Simulation summary

| Crystal | Case | Method | Calculated energy band gap [eV] | lab value |
|---|---|---|---|---|
| (010) α-SnS surface | 8.1-Å-thick slab | DFT (PBE) | 1.08 | bulk SnS (alpha-SnS, orthorhombic Pnma): band gap 1.05 eV |